Computed values

According to r2SCAN, a (110)-oriented slab of CoFe intermetallic (thickness of about 8 Å, with substitution of the outermost Fe by Al) has a magnetic moment of 1.41 μ_B/atom.
At the r2SCAN+rVV10 level, the (11-20) surface of Fe3Co2Ni [P-3m1] (8.0 Å film) shows a magnetic moment of 2.24 μ_B/atom.
At the PBE level, the (10-10) face of NiFe intermetallic [R-3m, No. 166] (3.6 Å thick) shows a magnetic moment of 1.82 μ_B/atom.
At the r2SCAN level, the (001) face of chromium selenide Cr3Se4 [C2/m, No. 12] (11.2 Å thick) shows a magnetic moment of 1.43 μ_B/atom.
At the r2SCAN+rVV10 level, a sheet of CoMoS2Se2 [Cm] (1 layer) shows a magnetic moment of 0.17 μ_B/atom.
According to r2SCAN, the (100) face of RuCoGeSi [P21, No. 4] (13.9 Å thick) has a magnetic moment of 0.17 μ_B/atom.
At the PBE level, Co9Cu intermetallic [Amm2, No. 38] shows a magnetic moment of 1.46 μ_B/atom.
According to r2SCAN, the (110) face of CoPd intermetallic [Pmmm, No. 47] (8.5 Å thick) has a magnetic moment of 1.14 μ_B/atom.
At the PBE level, a (0001) film of Ir2Ni (about 13 Å thick ({111} on the underlying cubic axes), with Ru for the outermost Ir) (remark: doubtful) shows a magnetic moment of 0.11 μ_B/atom.
According to PW91, the (001) face of pyrolusite (manganese dioxide) (7.1 Å thick) (remark: not the ground state) has a magnetic moment of 0.85 μ_B/atom.
At the PBE level, the strontium europium titanium oxide SrEuTi2O6 [Fm-3m, No. 225] shows a magnetic moment of 0.68 μ_B/atom.
At the LDA level, the (110) face of Heusler MnNi2Sb (8.3 Å thick) shows a magnetic moment of 0.95 μ_B/atom.
According to PBE, FeCo2Ni2 [I4/mmm] has a magnetic moment of 1.43 μ_B/atom.
According to vdW-DF-cx, HfVTe4 [P2/m] has a magnetic moment of 0.22 μ_B/atom.
At the PBEsol level, the barium cobalt arsenide BaCo2As2 [I4/mmm, No. 139] shows a magnetic moment of 0.02 μ_B/atom.
According to LDA, a 2D slab of vanadium niobium sulfide VNbS4 [Pm, No. 6] (2-layer slab) has a magnetic moment of 0.12 μ_B/atom.
According to r2SCAN, the (100) face of CrCS [Pmn21, No. 31] (5.8 Å thick) (remark: doubtful: the cells may differ in a second way, such as a distortion that only some of them made, so their differences needn't come from the stated change) has a magnetic moment of 0.62 μ_B/atom.
According to PBE, the (001) surface of orthorhombic MnP [Pnma] (5.8 Å film) has a magnetic moment of 1.06 μ_B/atom.
At the PBE level, the (110) face of iron cobalt boride FeCo3B2 [Fmm2, No. 42] (7.3 Å thick) shows a magnetic moment of 0.93 μ_B/atom.
According to r2SCAN, the (110) face of molybdenum nickel silicide MoNiSi [F-43m, No. 216] (5.9 Å thick) has a magnetic moment of 0.00 μ_B/atom.
At the r2SCAN level, the iron cobalt nickel boride Fe3CoNi4B4 [Amm2, No. 38] shows a magnetic moment of 0.77 μ_B/atom.
According to r2SCAN, the rubidium nickel oxide Rb2NiO2 [I4/mmm, No. 139] has a magnetic moment of 0.40 μ_B/atom.
At the PBE level, the (110) surface of FeNi3ZnAl3 [P4mm] (10.3 Å film) shows a magnetic moment of 0.12 μ_B/atom.
At the PBE level, the (010) face of scandium manganese nickel phosphide ScMnNi2P2 [Pmc21, No. 26] (20.6 Å thick) shows a magnetic moment of 0.53 μ_B/atom.
At the PBEsol level, the (100) face of titanium chromium nitride Ti3Cr2N5 [C2/m, No. 12] (12.6 Å thick) shows a magnetic moment of 0.40 μ_B/atom.
At the PBE level, a 2D slab of titanium chromium bromide TiCrBr6 shows a magnetic moment of 0.50 μ_B/atom.
At the r2SCAN level, Ni2MnGa intermetallic [I4/mmm, No. 139] shows a magnetic moment of 1.10 μ_B/atom. Experiment gives Ni2MnGa (Fm-3m) a saturation moment per atom of 1.04 μB.
At the PBE level, the (111) face of γ-iron disilicide (9.3 Å thick) (remark: doubtful) shows a magnetic moment of 0.00 μ_B/atom.
According to PBE, the (10-10) face of hexagonal iron germanide [P6/mmm, No. 191] (11.5 Å thick) has a magnetic moment of 0.82 μ_B/atom.
At the PBEsol level, CoPtAuCu [Pmm2] shows a magnetic moment of 0.57 μ_B/atom.
At the PBE level, CuAl2-type chromium diantimonide [I4/mcm, No. 140] shows a magnetic moment of 0.69 μ_B/atom. Experimentally, it has a saturation moment per atom of 0.4 μB (saturation moment).
At the PBE level, YNi5 intermetallic [P6/mmm, No. 191] shows a magnetic moment of 0.27 μ_B/atom.